Ca2RhNbO6 (calcium rhodium niobium oxide) (space group #14) by r²SCAN → density 5.24 g cm⁻³, energy above the lowest-energy combination of other phases 31 meV per atom, cohesive energy per atom 5.96 eV/atom
BaMnO2 (space group P3121) by r2SCAN+U → density 5.31 g cm⁻³
NaPbSbTe3 (space group #9) by HSE06 → calculated direct gap Eg^dir 0.71 eV
CdS2O7 (space group P21/c) by r2SCANh → magnetic moment 0.00 μB/atom
NaVO2 (sodium vanadium oxide) (space group #156) by r²SCAN → mean atomic volume 10.4 Å³/atom
V2OsB2 (space group P4/mbm) by PBE → bulk modulus 301 GPa
InIr3S5 (indium iridium sulfide) (space group #31) by r²SCAN → E_f -0.42 eV/atom
LaMnO3 (space group Pnma) by r2SCAN+U+rVV10 → calculated band-gap energy 0.00 eV; vs observed: band gap 1.3 eV (orthorhombic perovskite)
Rb4Au7Sn2 intermetallic (space group #166) by r²SCAN → mean atomic volume 30.4 Å³/atom; vs observed: volume 29.88 Å³/atom (diffraction)
MgMnN2 (magnesium manganese nitride) (space group #141) by r²SCAN → magnetic moment 0.75 μB/atom
Cu3GeO5 (space group P2/m) by r²SCAN → calculated band-gap energy 0.43 eV
Ca2Mn2PdSb4 (calcium manganese palladium antimonide) (space group #99) by r²SCAN → E_f -0.67 eV/atom